Calculated properties

compound; space group; system; method; remark; result; observed
Mg6SnO8; Fm-3m; -; rigid-ion Morse (force field); -; wavenumber of the lowest-lying optical phonon at the Brillouin zone centre (negative if imaginary) 136.6 cm⁻¹; -
ZnSb2O6; P-31m, No. 162; -; DFT-PBEsol; doubtful; calculated band gap 1.35 eV; ZnSb2O6 (tri-rutile, P42/mnm): band gap = 3.38 eV (single crystal, optical absorption)
MnPt4Pd3; I4/mmm, No. 139; -; DFT-PBEsol; -; "a-axis length 3.869 Å; c 15.56 Å; D_calc 16.46 g/cm³; average nearest-neighbor distance 2.718 Å"; -
C4H5NO4Se; P-1, No. 2; uniaxially strained by +2.4% along [010], zero transverse strain; DD-PBE0; -; calculated smallest direct gap 5.721 eV; -
ZnP2; R3m, No. 160; (11-20) biaxial strain, ε = +1%; DFT (LDA); -; volume per atom 15.2 Å^3/atom; unstrained ZnP2 (P43212): volume = 19.82 Å³/atom (diffraction)
AgCu2; Cmcm, No. 63; -; AM05; -; volume per atom 13.2 Å^3/atom; -
Sn2PtS6; P-3m1; -; M06-2X; -; calculated smallest direct gap 4.453 eV; -
Cs2KMoF6; Fm-3m, No. 225; -; DFT-r2SCAN; -; bulk modulus 40 GPa; -
HfTiFe3Sb2; R3m, No. 160; -; LDA (VWN); doubtful; CBM effective mass 2.41 m_0; -
Hf3ScP2; P-4m2, No. 115; -; GAM; -; average DOS within approximately ±0.2 eV of the Fermi level 0.569 states/eV per atom; -
SrPbMo2O8; I-4; -1.6% uniaxial strain along [001]; DFT-HSE06; -; "calculated smallest direct gap 4.721 eV; E(ε) − E(0) 0.986 meV/atom; longitudinal stress in uniaxial tension (+) or compression (−) -1.200 GPa"; -
SnGeSi2O8; Pm, No. 6; -; DFT-HSE06; -; CBM effective mass 0.36 m_0; -
Sc3InAlN5; R3m, No. 160; -; MS2; -; volume per atom 11.0 Å^3/atom; -
PtIr2NiGe4; Pm, No. 6; -; DFT-PBEsol; -; calculated band gap 0.00 eV; -
C6H12As2O8; P-1; -; r2SCAN+D3(BJ); -; calculated smallest direct gap 2.444 eV; -
La2PdPtGe2N2; P-4m2, No. 115; uniaxially strained by +1.6% along [110], zero transverse strain; PET-OMat-S (machine-learned potential); -; "E(ε) − E(0) 2.223 meV/atom; longitudinal stress in uniaxial tension (+) or compression (−) 2.346 GPa"; -
In3NbO7; C2221, No. 20; -; DFT-r2SCAN; -; direction-averaged hole mass mh (harmonic mean) 1.516 m_0; -
C6H10ClNPbS2; P-1, No. 2; -; DFT (LDA); doubtful: it includes the strain energy of another functional's geometry; ΔHf -0.28 eV/atom; -
brannerite-type ZnV2O6; C2/m; +2% uniaxial strain along [001]; DFT-HSE06; -; calculated band gap 3.74 eV; unstrained ZnV2O6 (C2/m): band gap = 2.09 eV (powder, diffuse reflectance)
Ti2IrAl5; C2/m, No. 12; -; r2SCAN+D3(BJ)-ATM; -; volume per atom 15.1 Å^3/atom; -
ordered Ga0.5Al0.5P; C2/m, No. 12; -; PET-OMAD-S+D3(BJ) (machine-learned potential); -; volume per atom 19.9 Å^3/atom; -
FePS; P21/c, No. 14; -; DFT-r2SCAN; -; calculated smallest direct gap 0.948 eV; -
CuHg2AlSe4; I-42m, No. 121; -; PET-OMat-S (machine-learned potential); -; bulk modulus 51 GPa; -
MgNi2Al; Fm-3m, No. 225; -; DFT-HSE06; -; ΔHf -0.44 eV/atom; -